* Bi2Ca4O (space group I4/mmm): DFT (PBEsol) C33 86.40 GPa, C44 24.51 GPa, Poisson's ratio (Hill) 0.235, speed of sound (longitudinal, polycrystalline) 4.081 km/s, shear sound speed (polycrystalline) 2.401 km/s, Debye temperature (elastic) 268.3 K
* PrYAl4 (space group F-43m), +2% biaxial strain in the (001) plane, other dimensions held: DFT (PBE) D(E) averaged from about 0.2 eV below to about 0.2 eV above E_F 1.748 states/eV per atom, spin polarization ratio near the Fermi energy 61.64 %, largest atomic spin magnetic moment 2.057 μB, average in-plane normal stress (+ tensile, − compressive) 3.309 GPa
* GaMn3N (space group Pm-3m), spin-restricted: DFT (PBEsol) D(E) averaged from about 0.4 eV below to about 0.4 eV above E_F 1.424 states/eV per atom
* WS2 (space group P63/mmc), +3% uniaxial strain along [1-100]: PBE+D3(BJ) volume per atom 17.8 Å3/atom; vs expt.: unstrained WS2 (P63/mmc): volume 17.68 Å³/atom (diffraction)
* V2N3 (space group P-3m1): PET-OMat-S (machine-learned potential) volume per atom 8.5 Å3/atom
* TiZr2MoSi8 (space group Amm2): DFT (PBEsol) volume per atom 15.1 Å3/atom
* Fe2CoNi5 (space group Pmmm), -1.6% biaxial strain in the (100) plane: DFT (PBEsol) maximum first-shell bond length around iron 2.475 Å, strain along the (100) plane normal 1.820 %
* AuMn (space group Pm-3m), uniaxially strained by -0.5% along [001]: DFT-LDA density 13.98 g/cm³, average distance from each atom to its closest neighbor 2.689 Å, min. Au–1NN distance 2.689 Å, maximum first-shell bond length around gold 2.689 Å, average lateral strain 0.245 %
* GeIn2Sb2Te7 (space group P3m1): rev-vdW-DF2 density 6.421 g/cm³, average distance from each atom to its closest neighbor 2.986 Å, unit-cell parameter a 4.303 Å, unit cell dimension c 23.21 Å, average of the 6 shortest interatomic distances from the In site 3.031 Å
* rutile-type CoF2: DFT-LDA total magnetic moment per atom 1.00 μB/atom
* GaAl4YN6 (space group P3m1): GW (G0W0 from PBE) calculated energy band gap 3.60 eV
* NbGaO4 (space group I-4m2): r2SCAN+rVV10 hole effective mass (harmonic mean over directions) 1.237 m_e
* half-Heusler BiNiY (space group F-43m), biaxially strained by +3% in the (001) plane, cell otherwise fixed: DFT (PBE) total energy per atom referenced to zero strain 22.97 meV per atom, average in-plane normal stress (+ tensile, − compressive) 5.106 GPa
* cubic InN, biaxially strained by +3% in the (111) plane, cell otherwise fixed: GFN1-xTB (tight binding) (remark: without LO-TO splitting) ω_max(Γ) 402 1/cm; vs expt.: InN (F-43m): highest zone-centre phonon 457 cm⁻¹ (film, Raman scattering)
* alpha-quartz SiO2, (0001) in-plane biaxial strain of +1.2%: PW91 CBM effective mass 0.68 m_e; vs expt.: SiO2 (amorphous): electron mass 0.5 m_e (film, tunnelling effective mass, thermally grown thin oxide, Fowler-Nordheim tunnelling)
* AgW6 (space group Fmmm), (100) in-plane biaxial strain of -0.8%: PET-OMAD-S (machine-learned potential) volume per atom 15.7 Å3/atom